* Cd2C (#225): DFT (PBEsol) mass density 8.100 g/cm^3, ⟨dNN⟩ 2.508 Å, a 5.791 Å, Cd-site bond length averaged over the 4 nearest neighbours 2.508 Å
* VMg4N4 (#215), (001) in-plane biaxial strain of +2.4%, no out-of-plane cell relaxation: DFT-LDA D(E) averaged from about 0.2 eV below to about 0.2 eV above EF 0.351 states/eV per atom, spin polarization near the Fermi level 99.97 %, maximum site-projected spin moment 1.180 μ_B
* Pt4S3Se3Te2 (#6): PBE+D3(BJ) mass density 9.203 g/cm^3, ⟨dNN⟩ 2.475 Å, a 6.279 Å, length of lattice vector b 3.696 Å, unit cell dimension c 11.08 Å, ∠(a, c) of the conventional cell 106.2 degrees
* ZrHfC2 (#166): rev-vdW-DF2 D(E) averaged from about 0.2 eV below to about 0.2 eV above EF 0.141 states/eV per atom
* W3Ta2Ge5Si5 (#8): DFT-LDA D(E) averaged from about 0.4 eV below to about 0.4 eV above EF 0.250 states/eV per atom
* Zr4SiC (Imma): DFT (PBEsol) a 6.761 Å, length of lattice vector b 7.021 Å, unit cell dimension c 9.878 Å, mass density 5.736 g/cm^3, ⟨dNN⟩ 2.343 Å, d_min(Si–first shell) 2.547 Å
* Mo4SSe3Te4 (P3m1): DFT-LDA E_f -0.45 eV per atom
* RhCo2 (#164): DFT (PBE) E_f 0.07 eV per atom
* Ti2TaC2Si (#156): DFT (PBEsol) E_f -0.86 eV per atom
* Co2LaGeSi (#107): DFT (PBE) E_f -0.66 eV per atom
* 1T-PtSe2 (P-3m1), -2% uniaxial strain along [0001]: PBE+D3(BJ) mean lateral strain ε_lat 0.355 %
* InAlSb2 (Pmn21), -1.5% biaxial strain in the (100) plane: DFT (PBEsol) largest In–ligand distance in the first coordination shell 2.800 Å, εzz (z normal to the (100) plane) 1.175 %
* ZrSiO4 (#187): WC mean atomic volume 23.3 A^3/atom; vs experimental value: ZrSiO4 (I41/amd): volume = 10.91 Å³/atom (diffraction)
* Pb2CdMgO4 (#99): HSE06@PBE computed electronic band gap 2.11 eV
* simple cubic As: WC D(E) averaged from about 0.2 eV below to about 0.2 eV above EF 0.441 states/eV per atom, average vF 15.84 10⁵ m/s
* WZrNa2S4 (#187): PET-OMAD-S (machine-learned potential) mean atomic volume 18.1 A^3/atom